Calculated properties

## KSbO2 (C2/c)
rev-vdW-DF2 results
volume: 18.6 Å3/atom

## AgGe2SbTe4 (R3m)
r2SCAN results
volume: 27.9 Å3/atom

## NiAsP (Pmn21)
r2SCAN+rVV10 results
volume: 14.8 Å3/atom

## CdAsS3 (C2/m)
r2SCAN+rVV10 results
volume: 23.0 Å3/atom

## NbBeSi (P-62m)
r2SCAN results
volume: 13.2 Å3/atom

## FeP3 (Im-3)
r2SCAN results
volume: 14.7 Å3/atom

## Li5ReN4 (Pmmn)
r2SCAN results
volume: 10.7 Å3/atom

## tetradymite (Bi2Te2S)
r2SCAN+D4 results
volume: 32.2 Å3/atom
observed: volume 32.29 Å³/atom (diffraction)

## BaMg4Si2 (P42/mnm)
r2SCAN+rVV10 results
volume: 23.6 Å3/atom

## dilanthanum tricarbide (C2/m)
r2SCAN+rVV10 results
volume: 16.7 Å3/atom
observed: La2C3 (I-43d): volume 17.14 Å³/atom (diffraction)

## Sr2ScTaO6 (I4/m)
HSE06 results
volume: 13.1 Å3/atom

## AcSbTe3S (P4/nmm)
r2SCAN+rVV10 results
volume: 30.0 Å3/atom